{"formula": "CsCl-type YAu", "xc": "r2SCAN", "volume [Å³/atom]": 23, "measured": "volume = 22.54 Å³/atom (diffraction)"}
{"formula": "RbFeTi3O8", "sg": "Cm", "xc": "r²SCAN+U", "volume [Å³/atom]": 12}
{"formula": "Y2PdGe", "sg": "P21/m", "xc": "r²SCAN+rVV10", "formation energy [eV/atom]": -1.0}
{"formula": "BaSbO3", "sg": "R-3", "xc": "r2SCAN", "density [g/cm³]": 6.68, "energy above competing phases [meV/atom]": 69, "cohesive energy [eV/atom]": 4.82}
{"formula": "Ba4CeTiO8", "sg": "Cmmm", "xc": "r2SCAN", "volume [Å³/atom]": 17}
{"formula": "Y16CrMo15O48", "sg": "P-1", "case": "(2 1 1) surface plane", "xc": "r²SCAN+U", "surface energy [J/m2]": 1.7}
{"formula": "Gd4SiTe3", "sg": "I4/mmm", "xc": "r2SCAN", "volume [Å³/atom]": 29}
{"formula": "CsGaS2-mC16", "xc": "an optimally tuned hybrid with spin-orbit coupling", "calculated band gap [eV]": 5.4}
{"formula": "Ag2GaAlSe4", "sg": "I-4", "xc": "r²SCAN+rVV10", "density [g/cm³]": 5.35, "energy above competing phases [meV/atom]": 1, "cohesive energy [eV/atom]": 3.59}
{"formula": "Ca3Ga4O9", "sg": "Cmm2", "xc": "HSE06 with spin-orbit coupling where it matters, over all directions", "mean electron effective mass [m_e]": 0.39}
{"formula": "SrMnGe2O6", "sg": "C2/c", "xc": "r²SCAN+U+rVV10", "calculated least direct gap [eV]": 1.90, "calculated band gap with spin-orbit coupling [eV]": 1.89, "measured": "band gap = 3.39 eV (powder, diffuse reflectance)"}
{"formula": "PaRu2Al", "sg": "P4/mmm", "case": "temperature: 1600", "xc": "PET-MAD, by classical dynamics", "mean linear thermal expansion from 300 K to 1600 K in dynamics under a universal potential [10⁻⁶/K]": 10.5}
{"formula": "Tl3S4", "sg": "R-3m", "xc": "r²SCAN+rVV10", "net magnetic moment [μB/atom]": 0.0}
{"formula": "MnFe4SiB2", "sg": "I4/mcm", "xc": "r2SCAN", "energy of the cheapest swap of two unlike atoms [eV]": -0.13}
{"formula": "Mn2CoPb3", "sg": "Cmmm", "case": "(001) surface", "xc": "the study of adsorption in BEEF-vdW (on RPBE's structures)", "spread of the adsorption energy of O over BEEF-vdW's ensemble [eV]": 0.30}
{"formula": "B4C", "sg": "Cm", "case": "(010) surface", "xc": "r²SCAN+rVV10", "ionization energy [eV]": 5.6}